DFT results

In experiments on ZnSe (F-43m), the volume is 22.76 Å³/atom (diffraction). GGA-PBEsol gives zinc-blende ZnSe (F-43m) an average volume per atom of 22 Å3/atom.